Simulation summary

According to B3PW91, Ga2AlP2As (I-4m2, #119) (P = 4 GPa) has a computed band gap of 2.50 eV.
According to r2SCAN+rVV10, Fr2AgAsCl6 (Fm-3m) has a computed smallest direct gap of 2.577 eV.
According to r2SCAN+rVV10, WTe3Se8 (R-3m, #166) (P = 2 GPa) has a volume of 25.7 Å³ per atom.
Experimentally, ZnCu (Pm-3m) has a band gap of 0 eV (metallic, no gap). According to HSE03, ZnCu (P-6m2, #187) has a computed band gap of 0.00 eV.
According to DFT (r2SCAN), Ga2Al3PSb4 (R3m) (+1.5% shear strain between [0001] and [11-20]) has a lowest optical phonon at the zone centre (negative if imaginary) of 38.76 cm⁻¹.
Experiment gives FeSi (cubic B20, P213) at ambient pressure a band gap of 0.07 eV (single crystal, infrared reflectivity). According to DFT-LDA, B2 iron monosilicide (P = 6 GPa) has a computed band gap of 0.00 eV.
According to DFT (r2SCAN), Cu5Sn (C2/m, #12) has a density of states within about 0.2 eV of the Fermi level of 0.257 states/eV per atom.
At the DFT-LDA level, Cs2ZnF5 (P4/mmm) (+2% biaxial strain in the (001) plane) shows an energy relative to the unstrained cell of 1.828 meV/atom and a mean in-plane stress, positive in tension of 0.789 GPa.